## Fe<sub>3</sub>RuSi<sub>4</sub> [#146]
DFT (PBEsol) results
cell parameter a: 6.342 Å
lattice constant c: 7.791 Å
ρ<sub>calc</sub>: 6.994 g cm⁻³
average nearest-neighbor distance: 2.286 Å

## rutile-type ferrous fluoride, +1% biaxial strain in the (001) plane
DFT (r2SCAN) results
cell parameter a: 4.693 Å
lattice constant c: 3.295 Å
ρ<sub>calc</sub>: 4.293 g cm⁻³
smallest first-neighbour distance of iron: 1.986 Å
maximum first-shell bond length around iron: 2.120 Å
perpendicular strain ε<sub>⊥</sub> along the (001) normal: -1.042 %
experiment: unstrained FeF2 (rutile, P42/mnm): a = 4.7, c = 3.3 Å, density 4.28 g/cm³

## Zn<sub>4</sub>CdS<sub>4</sub>Se [#160], -2.4% uniaxial strain along [11-20]
DFT (PBEsol) results
cell parameter a: 3.891 Å
lattice constant c: 48.24 Å
ρ<sub>calc</sub>: 4.659 g cm⁻³
average nearest-neighbor distance: 2.344 Å
smallest first-neighbour distance of zinc: 2.308 Å
maximum first-shell bond length around zinc: 2.434 Å

## CaCu5-type LaCo5 [P6/mmm]
DFT (PBEsol) results
cell parameter a: 4.927 Å
lattice constant c: 3.925 Å
ρ<sub>calc</sub>: 8.727 g cm⁻³
average nearest-neighbor distance: 2.494 Å
smallest first-neighbour distance of cobalt: 2.424 Å
maximum first-shell bond length around cobalt: 2.463 Å
experiment: a = 5.105, c = 3.966 Å, density 8 g/cm³ (CaCu5 type)

## Ba2MnInF9 [P21]
PBE+U results
cell parameter a: 6.079 Å
lattice parameter b: 7.925 Å
lattice constant c: 9.196 Å
∠(a, c) of the conventional cell: 93.30 °

## PdRb<sub>2</sub>C<sub>2</sub> [#164]
DFT (PBEsol) results
cell parameter a: 5.325 Å
lattice constant c: 5.242 Å
ρ<sub>calc</sub>: 3.888 g cm⁻³
average nearest-neighbor distance: 2.153 Å
experiment: a = 5.36 Å (295 K, synchrotron powder diffraction)

## CsCl-type InPd
DFT (PBEsol) results
cell parameter a: 3.249 Å
ρ<sub>calc</sub>: 10.71 g cm⁻³
average nearest-neighbor distance: 2.814 Å
smallest first-neighbour distance of palladium: 2.814 Å
maximum first-shell bond length around palladium: 2.814 Å
experiment: a = 3.246 Å (CsCl type)

## NbTaLi<sub>2</sub>O<sub>6</sub> [#146], at 9 GPa
DFT (PBEsol) results
cell parameter a: 5.102 Å
lattice constant c: 13.48 Å
ρ<sub>calc</sub>: 6.289 g cm⁻³
average nearest-neighbor distance: 1.916 Å
smallest first-neighbour distance of tantalum: 1.894 Å
maximum first-shell bond length around tantalum: 2.074 Å

## Fe2Ni3Ga3Ge2 [Cmcm]
DFT (PBE) results
cell parameter a: 3.941 Å
lattice parameter b: 12.36 Å
lattice constant c: 10.90 Å

## Mo<sub>2</sub>W<sub>2</sub>S<sub>5</sub>Se<sub>3</sub> [#6]
PBE+D3(BJ) results
cell parameter a: 5.533 Å
lattice parameter b: 3.200 Å
lattice constant c: 12.44 Å
ρ<sub>calc</sub>: 7.215 g cm⁻³
average nearest-neighbor distance: 2.432 Å
∠(a, c) of the conventional cell: 90.49 °

## Sb₂SSeTe [R3m, no. 160]
PBE+D3(BJ) results
cell parameter a: 4.058 Å
lattice constant c: 28.21 Å
ρ<sub>calc</sub>: 5.971 g cm⁻³
average nearest-neighbor distance: 2.856 Å
smallest first-neighbour distance of sulfur: 2.712 Å
maximum first-shell bond length around sulfur: 2.712 Å

## Co<sub>5</sub>Ir<sub>5</sub>Ru<sub>2</sub> [#156], -0.75% biaxial strain in the (0001) plane
DFT (PBEsol) results
cell parameter a: 2.637 Å
lattice constant c: 24.84 Å
ρ<sub>calc</sub>: 16.18 g cm⁻³
average nearest-neighbor distance: 2.525 Å
smallest first-neighbour distance of iridium: 2.552 Å
maximum first-shell bond length around iridium: 2.722 Å

## CrHo<sub>4</sub>As<sub>9</sub> [#12]
DFT (PBE) results
cell parameter a: 21.92 Å
lattice parameter b: 3.786 Å
lattice constant c: 14.32 Å
∠(a, c) of the conventional cell: 98.30 °

## BiS<sub>2</sub> (bismuth disulfide) [#12], +0.8% uniaxial strain along [100]
DFT (PBEsol) results
cell parameter a: 15.88 Å
lattice parameter b: 3.980 Å
lattice constant c: 11.23 Å
ρ<sub>calc</sub>: 6.511 g cm⁻³
average nearest-neighbor distance: 2.455 Å
smallest first-neighbour distance of sulfur: 2.056 Å

## vacancy-ordered double perovskite cesium hexaiodotellurate, +2% uniaxial strain along [111]
DFT (PBEsol) results
cell parameter a: 11.66 Å
ρ<sub>calc</sub>: 4.846 g cm⁻³
average nearest-neighbor distance: 3.191 Å
smallest first-neighbour distance of tellurium: 2.935 Å
maximum first-shell bond length around tellurium: 2.935 Å
strain averaged over the two transverse directions: -0.401 %
experiment: unstrained Cs2TeI6 (cubic, Fm-3m): a = 11.72 Å, density 4.7 g/cm³

## Ti<sub>3</sub>SnPb<sub>2</sub>O<sub>9</sub> [#123], at 2 GPa
DFT (PBE) results
cell parameter a: 3.947 Å
lattice constant c: 11.84 Å
ρ<sub>calc</sub>: 7.390 g cm⁻³
average nearest-neighbor distance: 2.134 Å
smallest first-neighbour distance of tin: 2.774 Å
maximum first-shell bond length around tin: 2.791 Å

## KCdSb [P4/nmm]
DFT (PBEsol) results
cell parameter a: 4.776 Å
lattice constant c: 8.193 Å
ρ<sub>calc</sub>: 4.856 g cm⁻³
average nearest-neighbor distance: 3.146 Å
smallest first-neighbour distance of antimony: 2.949 Å
maximum first-shell bond length around antimony: 2.949 Å
experiment: a = 4.778, c = 8.277 Å (tetragonal, powder XRD)

## GaCuAsCl [#9], +1.5% uniaxial strain along [010]
DFT (PBE) results
cell parameter a: 8.490 Å
lattice parameter b: 8.018 Å
lattice constant c: 6.995 Å
ρ<sub>calc</sub>: 4.145 g cm⁻³
average nearest-neighbor distance: 2.349 Å
smallest first-neighbour distance of chlorine: 2.314 Å

## Cd<sub>3</sub>Au<sub>2</sub>Ni<sub>3</sub> [#47], -0.8% biaxial strain in the (001) plane
DFT (PBE) results
cell parameter a: 3.870 Å
lattice parameter b: 4.011 Å
lattice constant c: 8.211 Å
ρ<sub>calc</sub>: 11.82 g cm⁻³
average nearest-neighbor distance: 2.748 Å
smallest first-neighbour distance of nickel: 2.724 Å

## Au<sub>4</sub>Ni<sub>12</sub>PtY<sub>6</sub> [#229]
DFT (PBE) results
cell parameter a: 9.137 Å

## Al<sub>2</sub>PbS<sub>4</sub> [#66], +2% biaxial strain in the (001) plane
DFT (PBEsol) results
cell parameter a: 6.035 Å
lattice parameter b: 10.49 Å
lattice constant c: 10.20 Å
ρ<sub>calc</sub>: 4.003 g cm⁻³
average nearest-neighbor distance: 2.382 Å
smallest first-neighbour distance of aluminum: 2.267 Å
experiment: unstrained Al2PbS4 (tetragonal): density 4.05 g/cm³ (X-ray density)

## ErNi₆Ge₄Si₂ [P6/mmm, no. 191]
DFT (PBE) results
cell parameter a: 5.094 Å
lattice constant c: 7.805 Å

## Ta<sub>2</sub>O<sub>5</sub> (tantalum(V) oxide) [#65]
DFT (r2SCAN) results
cell parameter a: 3.845 Å
lattice parameter b: 13.06 Å
lattice constant c: 3.865 Å
ρ<sub>calc</sub>: 7.564 g cm⁻³
average nearest-neighbor distance: 1.936 Å
smallest first-neighbour distance of oxygen: 1.903 Å
experiment: Ta2O5 (orthorhombic): density 8.02 g/cm³ (theoretical density)

## hcp Li [P63/mmc]
DFT (PBE) results
cell parameter a: 3.030 Å
lattice constant c: 5.068 Å
ρ<sub>calc</sub>: 0.572 g cm⁻³
average nearest-neighbor distance: 3.030 Å
experiment: a = 3.111 Å (hexagonal), density 0.544 g/cm³ (hcp, 78 K, X-ray diffraction)

## BiScSeTe2, sheet, +2.4% uniaxial strain along a shortest lattice vector
DFT (PBEsol) results
cell parameter a: 4.180 Å
lattice parameter b: 7.154 Å
average nearest-neighbor distance: 2.871 Å
thickness between the outermost atoms: 6.975 Å
smallest first-neighbour distance of tellurium: 2.878 Å
maximum first-shell bond length around tellurium: 2.967 Å

## SnSiO4 [P21], +3% uniaxial strain along [010]
DFT (PBE) results
cell parameter a: 5.284 Å
lattice parameter b: 5.002 Å
lattice constant c: 7.719 Å
ρ<sub>calc</sub>: 3.432 g cm⁻³
average nearest-neighbor distance: 1.744 Å
smallest first-neighbour distance of oxygen: 1.630 Å

## δ-SnAu
DFT (PBEsol) results
cell parameter a: 4.336 Å
lattice constant c: 5.540 Å
ρ<sub>calc</sub>: 11.62 g cm⁻³
average nearest-neighbor distance: 2.816 Å
experiment: a = 4.32 Å (NiAs type), density 11.74 g/cm³ (δ, NiAs type)

## Ag3In4Sn [Pm], +2% uniaxial strain along [001]
DFT (PBEsol) results
cell parameter a: 5.420 Å
lattice parameter b: 4.482 Å
lattice constant c: 7.383 Å
ρ<sub>calc</sub>: 8.357 g cm⁻³
average nearest-neighbor distance: 2.852 Å
smallest first-neighbour distance of indium: 2.779 Å

## PtSnSe<sub>4</sub> [#164]
PBE+D3(BJ) results
cell parameter a: 3.812 Å
lattice constant c: 10.74 Å
ρ<sub>calc</sub>: 7.734 g cm⁻³
average nearest-neighbor distance: 2.631 Å
smallest first-neighbour distance of selenium: 2.535 Å
maximum first-shell bond length around selenium: 2.726 Å

## RbNaLi₂Cl₆ [Pmm2]
DFT (PBEsol) results
cell parameter a: 4.815 Å
lattice parameter b: 10.29 Å
lattice constant c: 4.675 Å
ρ<sub>calc</sub>: 2.401 g cm⁻³
average nearest-neighbor distance: 2.601 Å
smallest first-neighbour distance of rubidium: 3.320 Å

## AgAlTe<sub>2</sub> (silver aluminium telluride) [#6]
DFT (PBEsol) results
cell parameter a: 7.412 Å
lattice parameter b: 7.802 Å
lattice constant c: 7.464 Å
ρ<sub>calc</sub>: 6.012 g cm⁻³
average nearest-neighbor distance: 2.704 Å
∠(a, c) of the conventional cell: 93.23 °

## NiFeB<sub>2</sub> [#31], -2% biaxial strain in the (001) plane
DFT-LDA results
cell parameter a: 2.992 Å
lattice parameter b: 4.951 Å
lattice constant c: 3.973 Å
ρ<sub>calc</sub>: 7.684 g cm⁻³
average nearest-neighbor distance: 1.935 Å
smallest first-neighbour distance of boron: 1.822 Å